compound & symmetry & case & method & theoretical E$_g$^dir [eV] & experiment \\
\hline
Ta2O5 & Cmmm & +4.5% uniaxial strain along [001], other dimensions held & HSE06@PBE & 4.037 & unstrained Ta2O5 (Amm2): band gap = 4.0 eV (powder, diffuse reflectance) \\
RbPbI$_3$ (rubidium lead iodide) & Cmcm, No. 63 & - & PBEsol & 2.275 & - \\
beta-silicon nitride & - & biaxially strained by +2% in the (10$\bar{1}$0) plane & HSE06@PBE & 5.736 & unstrained Si3N4 (γ, spinel, Fd-3m): band gap = 5.05 eV \\
Ba2ZrSnO6 & P4/mmm & - & PBEsol & 2.548 & BaZr0.5Sn0.5O3 (alloy, Pm-3m): band gap = 4.2 eV (UV-vis diffuse reflectance at room temperature) \\
cuprite (cuprous oxide) & - & - & GW (G0W0 from PBE) & 1.324 & band gap = 2.2 eV (direct) \\
SnOS & P2$_1$3, No. 198 & uniaxial strain ε = +2% along [110] & B3LYP & 1.205 & - \\
GaAl$_2$N$_3$ & P3m1, No. 156 & +1.5% shear, axes [11$\bar{2}$0] and [1$\bar{1}$00] & PBEsol+D3 & 2.993 & GaAl2N3 (alloy, P63mc): band gap = 4.87 eV (film, optical transmittance and reflectance) \\
CdZn$_7$Te$_8$ & R3m, No. 160 & biaxially strained by -1% in the (0001) plane & r²SCAN & 1.335 & - \\
tetragonal perovskite barium titanate & - & +1% biaxial strain in (001), no Poisson relaxation & PW91 & 2.235 & unstrained BaTiO3 (tetragonal, P4mm): smallest direct gap = 3.13 eV (single crystal, 298 K, from k^2 extrapolation, optical absorption edge) \\
rosiaite-type strontium metaantimonate & - & uniaxial strain ε = -3% along [0001] & HSE06@PBE & 4.837 & - \\
PbCdSe$_2$ & R3m, No. 160 & - & HSE06@PBE & 2.192 & - \\
α-sodium aluminate & - & biaxially strained by -1.2% in the (0001) plane & GW (G0W0 from PBEsol) & 7.529 & - \\